Calculated properties

Measurements on Cs2SiF6 (Fm-3m) find a = 8.89 Å.
Task: estimate the r²SCAN result for Cs2SiF6 (caesium hexafluorosilicate) in Fm-3m.
Answer: density ρ 3.863 g/cm³, mean nearest-neighbor separation 2.030 Å, length of lattice vector a 8.885 Å and ⟨d⟩ from the Si site to its 6 NNs 1.700 Å